Calculated properties

When Co3Ga2Ge (Cmmm) is calculated with DFT (PBEsol), the magnetic moment is 0.24 μB per atom. We ran r2SCAN meta-GGA on hexagonal Co₃N (under uniaxial strain of +1.5% in the [0001] direction) and found that its magnetic moment is 0.93 μB per atom. When NiZrF₆ (nickel zirconium fluoride) (Fm3̄m, #225) (-0.75% (001) biaxial strain) is calculated with AM05, the magnetic moment is 0.25 μB per atom. We ran r2SCAN meta-GGA on Ni₅In intermetallic (Cmmm, #65) and found that its magnetic moment is 0.41 μB per atom. Experimentally, MnFeAl2 (alloy, Pm-3m) has a saturation moment per atom of 0.44 μB (2 K, SQUID). We ran HSE06 hybrid DFT on MnFeAl₂ intermetallic (P4/mmm, #123) (remark: doubtful: it relaxed to a cell whose proportions differ from the given one's by over 8%) and found that its magnetic moment is 1.53 μB per atom. We ran HSE06 hybrid DFT on D03 Fe₃Ga (Fm3̄m, #225) (6 GPa) and found that its magnetic moment is 2.15 μB per atom. We ran DFT (PBEsol) on Mn₂Ga₂Ge (manganese gallium germanide) (P3̄m1, #164) and found that its magnetic moment is 0.75 μB per atom. We ran r2SCAN meta-GGA on Cd3Mn3Se4Te2 (P3m1) (on the lattice of Mg3Mn3Se4Te2) and found that its magnetic moment is 1.25 μB per atom. We ran DFT (PBEsol) on La₂EuCaMg₂ intermetallic (I4/mmm, #139) and found that its magnetic moment is 1.24 μB per atom. When CoNi₅ intermetallic (P4/mmm, #123) (+1.6% strain along [110], no Poisson relaxation) is calculated with r2SCAN meta-GGA, the magnetic moment is 0.93 μB per atom. When AgNi₂VS₄ (silver nickel vanadium sulfide) (P4̄2m, #111) (under uniaxial strain of +2.4% in the [110] direction) is calculated with r²SCAN+rVV10, the magnetic moment is 0.25 μB per atom. When CaMn₃O₆ (calcium manganese oxide) (R3, #146) is calculated with rMGGAC, the magnetic moment is 0.10 μB per atom. When As₂Mn₃O₂Sr₂ (I4̄m2, #119) is calculated with HSE06 hybrid DFT, the magnetic moment is 0.55 μB per atom. We ran r²SCAN+rVV10 on Ba₂SrMn₂O₈ (barium strontium manganese oxide) (R3̄m, #166) (-1.5% (0001) biaxial strain) and found that its magnetic moment is 0.31 μB per atom. We ran r²SCAN+rVV10 on BaNiZnBr₆ (barium nickel zinc bromide) (P312, #149) and found that its magnetic moment is 0.22 μB per atom. We ran r²SCAN+rVV10 on ZrFe4Au (F-43m) and found that its magnetic moment is 1.53 μB per atom. We ran r2SCAN meta-GGA on VAu intermetallic (P4/nmm, #129) and found that its magnetic moment is 0.45 μB per atom. We ran PBEsol+SOC on MnCu (P4/mmm) (on the lattice of MnPd) and found that its magnetic moment is 0.00 μB per atom. When TaNi2 (P6/mmm) (on the lattice of MoNi2) is calculated with DFT-LDA, the magnetic moment is 0.00 μB per atom. When alpha-Cl₃Mo (C2/m, #12) is calculated with BEEF-vdW, the magnetic moment is 0.00 μB per atom. When K2CoF2Br2 (C2/m) (+2% biaxial strain in the (001) plane, other dimensions held) is calculated with HSE06 hybrid DFT, the magnetic moment is 0.43 μB per atom. When Ca₂MnO₃ (calcium manganese oxide) (Immm, #71) (keeping the Ca₂CuO₃ lattice) is calculated with r2SCAN meta-GGA, the magnetic moment is 0.58 μB per atom. When GeO₄V (I4̄, #82) (-3% strain along [001], no Poisson relaxation) is calculated with HISS, the magnetic moment is 0.17 μB per atom. When AlMnS₂ScSe₂ (P1, #1) is calculated with HSE06 hybrid DFT, the magnetic moment is 0.71 μB per atom. We ran HSE06 hybrid DFT on Na₂MnSnI₆ (sodium manganese tin iodide) (R3, #146) and found that its magnetic moment is 0.50 μB per atom. We ran r2SCAN meta-GGA on MgMn₄Se₂Te₃ (I4̄m2, #119) and found that its magnetic moment is 2.00 μB per atom. When Li₂MnSnSe₄ (lithium manganese tin selenide) (I4̄, #82) is calculated with RS-DDH, the magnetic moment is 0.00 μB per atom. We ran HSE06 hybrid DFT on MnCuN (manganese copper nitride) (P4/nmm, #129) (12 GPa) (remark: doubtful: it relaxed to a cell whose proportions differ from the given one's by over 8%) and found that its magnetic moment is 1.26 μB per atom. We ran r2SCAN meta-GGA on TiAgSn (F-43m) (remark: not the ground state) and found that its magnetic moment is 0.30 μB per atom. When CaMgFe₄O₆ (calcium magnesium iron oxide) (C2/m, #12) is calculated with DFT (PBEsol), the magnetic moment is 1.33 μB per atom. When HfCo2Al (Fm-3m) is measured, the saturation moment per atom is 0.205 μB. When HfCo₂Al intermetallic (I4/mmm, #139) is calculated with PBEsol+SOC, the magnetic moment is 0.24 μB per atom. When TaMnIrRh (Pmmm) is calculated with WC, the magnetic moment is 0.49 μB per atom.